Q: What does HSE06 give for spinel mercury chromium sulfide?
A: The maximum site-projected spin moment is 3.042 μB.
Experimentally, HgCr2S4 (Fd-3m) has an ordered moment of 2.7 μB (for Cr, give or take 0.1, at 1.5 K, by neutron diffraction, on a powder).

Q: What does PBE give for wurtzite CdSe [P63mc] (+2% uniaxial strain along [0001]) (remark: without LO-TO splitting)?
A: The highest Γ-point phonon frequency is 168 1/cm.

Task: estimate the PET-MAD-S 1.6+D3(BJ) (machine-learned potential) result for Hf2ZrS2Se4 [Cm].
Answer: bulk elastic modulus 34 GPa

Q: What does PBEsol give for InY3Al2N6 [P3m1]?
A: The mass density is 4.814 g/cm³, the average nearest-neighbour interatomic distance is 2.066 Å, the lattice parameter a is 3.461 Å, the unit-cell parameter c is 17.27 Å and the mean Y-site bond distance (CN = 4) is 2.205 Å.

Q: What does PBEsol give for WSiC2 [I-42d] (+2% biaxial strain in the (001) plane)?
A: The average volume per atom is 12 Å^3/atom.

Task: estimate the PBE result for Co7Zn5C3 [Pmma].
Answer: average volume per atom 10 Å^3/atom

Q: What does HSE06 give for ordered W0.5Mo0.5S2 [P-6m2] (+2% biaxial strain in the (0001) plane, other dimensions held)?
A: The calculated bandgap energy is 1.1 eV.
In the lab, unstrained W0.5Mo0.5S2 (alloy, P63/mmc) shows a band gap of 1.4 eV (photoluminescence at ambient conditions).

Task: estimate the PBEsol result for PtNi3Al4 [Pm].
Answer: density of states N(E) averaged over approximately EF ± 0.2 eV 0.350 states/eV per atom